DFT results

| Compound | Space group | System | Functional | Result | measured |
|---|---|---|---|---|---|
| monoclinic ZrV2Se4 | Cm, No. 8 | - | DFT-PBEsol | N(E) within ~0.2 eV of E_F 0.524 states/eV per atom; spin polarization P close to the Fermi level 12.37 %; highest spin moment of any atom 1.845 μB | - |
| tetragonal MnRu2Al3 | P4/mmm, No. 123 | - | DFT-r2SCAN | N(E) within ~0.2 eV of E_F 0.335 states/eV per atom; spin polarization P close to the Fermi level -25.31 %; highest spin moment of any atom 3.437 μB | - |
| trigonal NdAlSi2 | P-3m1, No. 164 | - | BLYP+U+SOC | N(E) within ~0.2 eV of E_F 0.314 states/eV per atom; highest spin moment of any atom 2.843 μB; magnitude of the largest atomic orbital magnetic moment 1.204 μB | - |
| rhombohedral Hf2V3Fe | R-3m, No. 166 | - | SCAN | N(E) within ~0.2 eV of E_F 0.877 states/eV per atom | - |
| Ni3In | P63/mmc | at 8 GPa | DFT-HSE06 | N(E) within ~0.2 eV of E_F 0.369 states/eV per atom; spin polarization P close to the Fermi level -28.76 %; highest spin moment of any atom 0.632 μB | - |
| tetragonal Mg2Co2Si | P4/mbm, No. 127 | cell parameters taken from Mg2Co2Ge | TASK | N(E) within ~0.2 eV of E_F 0.687 states/eV per atom | - |
| Pd6AgAl2 | Fmmm | on the lattice of Pd6CuAl2 | r2SCAN+rVV10 | N(E) within ~0.2 eV of E_F 0.315 states/eV per atom | - |
| LaY2Co2B2O3 | I4/mmm | - | OFR2 | N(E) within ~0.2 eV of E_F 0.343 states/eV per atom | - |
| Mn2AlB2 MAB phase | - | -2% [001] uniaxial strain | DFT-HSE06 | N(E) within ~0.2 eV of E_F 0.101 states/eV per atom; spin polarization P close to the Fermi level 99.00 %; highest spin moment of any atom 0.617 μB; strain-induced change in total energy 6.384 meV/atom; stress along the uniaxial loading direction (positive for tension) -11.85 GPa | unstrained Mn2AlB2 (Cmmm): ordered moment 0.71 μB (for Mn, 1.6 K, neutron powder diffraction) |
| tetragonal ordered BaMg0.75Zn0.25 | P4/mmm, No. 123 | - | DFT-PBEsol | N(E) within ~0.2 eV of E_F 0.829 states/eV per atom; Voigt–Reuss–Hill shear modulus 12.62 GPa; Young's modulus (Voigt–Reuss–Hill average) 31.03 GPa; stiffness matrix element C11 28.79 GPa; stiffness matrix element C12 12.69 GPa; stiffness matrix element C13 15.39 GPa | - |
| orthorhombic Mn2CoPb3 | Cmmm, No. 65 | cell parameters taken from Mn2CoSn3 | DFT-r2SCAN | N(E) within ~0.2 eV of E_F 0.531 states/eV per atom; spin polarization P close to the Fermi level -17.53 %; highest spin moment of any atom 3.491 μB | - |
| rhombohedral NbZn4 | R-3m, No. 166 | cell parameters taken from NbAu4 | DFT-r2SCAN | N(E) within ~0.2 eV of E_F 0.592 states/eV per atom | - |